First-principles data

[DFT (r2SCAN)] osmium tetraphosphide [P4₁2₁2, no. 92], spin-unpolarized: mass density = 6.72 g cm⁻³, cohesive energy = 4.78 eV atom⁻¹ [expt.: OsP4 (r (CdP4 type), P21/c): density = 6.78 g/cm³ (298 K, X-ray density)]
[r2SCAN+U] NaV₄O₅ [Cm, no. 8]: atomic volume = 10.3 Å³ per atom
[r2SCAN+rVV10] MnZr2NS2 [P-3m1]: mass density = 5.64 g cm⁻³, decomposition energy ΔEd (compound minus competing phases) = 105 meV per atom, cohesive energy = 5.97 eV atom⁻¹, total density of states (TDOS) at EF = 0.36 per eV per atom
[DFT-PBE] KFe₂As₂ [I4/mmm, no. 139]: mass density = 4.79 g cm⁻³, decomposition energy ΔEd (compound minus competing phases) = -35 meV per atom, cohesive energy = 3.63 eV atom⁻¹, total density of states (TDOS) at EF = 0.61 per eV per atom
[DFT (r2SCAN)] TlOs₂O₄(PO₄) [P1, no. 1]: mass density = 7.58 g cm⁻³, decomposition energy ΔEd (compound minus competing phases) = 12 meV per atom, cohesive energy = 5.15 eV atom⁻¹, total density of states (TDOS) at EF = 0.11 per eV per atom
[DFT (r2SCAN)] L12 NbRh₃: atomic volume = 14.4 Å³ per atom [expt.: volume = 14.43 Å³/atom (diffraction)]
[DFT-PBE] V3Rh [Pm-3n]: incompressibility = 217 GPa
[r2SCAN+U] Mn₃F₈ [P1̄, no. 2]: site magnetic moment (max.) = 4.16 μB, μ0M = 1.02 T
[DFT (r2SCAN)] Ca₂Ni₅B₂ [R3̄m, no. 166]: mass density = 5.84 g cm⁻³, decomposition energy ΔEd (compound minus competing phases) = 6 meV per atom, cohesive energy = 4.75 eV atom⁻¹, total density of states (TDOS) at EF = 0.45 per eV per atom
[DFT (r2SCAN)] Cs₂CrO₃ [Cmcm, no. 63]: site magnetic moment (max.) = 1.37 μB, μ0M = 0.00 T, FM stabilisation energy against the most favourable competing order = -76 meV per magnetic atom
[r2SCAN+U] Cs5Co2O7 [P-1]: mass density = 4.57 g cm⁻³, decomposition energy ΔEd (compound minus competing phases) = 52 meV per atom
[DFT (r2SCAN)] SrCe4O9 [I-4]: ε_elec from r2SCAN = 5.87
[r2SCAN+rVV10] La5Ge3 [C2/m], no spin: atomic volume = 29.8 Å³ per atom
[DFT (LDA)] UPS [P4/nmm, no. 129]: mass density = 9.55 g cm⁻³, total density of states (TDOS) at EF = 1.47 per eV per atom
[r2SCAN+D4] SeBrCl₃ [I4̄3m, no. 217]: magnetic moment = 0.00 μB/atom
[DFT-PBE] strontium fluorosilicate [F4̄3m, no. 216]: mass density = 3.31 g cm⁻³, decomposition energy ΔEd (compound minus competing phases) = 21 meV per atom, cohesive energy = 5.10 eV atom⁻¹
[DFT (r2SCAN)] RbZn4TlSb4 [I4]: magnetic moment = 0.00 μB/atom
[the Bethe-Salpeter equation (on r2SCAN's bands)] Y(OH)F2·H2O [Pnma]: Eb^BSE (lowest singlet exciton) = 1.185 eV, energy of the first bright exciton relative to the lowest singlet exciton = 4 meV, energy spacing from the lowest singlet exciton (S1) to the first nondark one = 4 meV, first bright exciton's total oscillator strength = 0.42 per nm³, f_osc (first bright exciton, optimal polarization) = 1.3 per nm³, singlet–triplet energy gap ΔEST = 237.8 meV
[DFT-PBE] Cr₂SbPSe₆ [Pmn2₁, no. 31]: site magnetic moment (max.) = 2.82 μB, μ0M = 0.29 T, FM stabilisation energy against the most favourable competing order = 3 meV per magnetic atom
[DFT (r2SCAN)] Mg₂(CN₂)Cl₂ [C2/m, no. 12], spin-unpolarized: shear modulus = 32 GPa, elastic modulus = 83 GPa
[rev-vdW-DF2] arsane [R3, no. 146]: magnitude of the lattice energy = 17.3 kJ mol⁻¹
[DFT (r2SCAN)] hexasodium disilicate [P1, no. 1]: magnetic moment = 0.00 μB/atom
[DFT (r2SCAN)] ZrSe [P6₃/mmc, no. 194]: shear modulus = 71 GPa, elastic modulus = 179 GPa
[r2SCAN+U] KVCl₃ [P1̄, no. 2]: magnetic moment = 0.00 μB/atom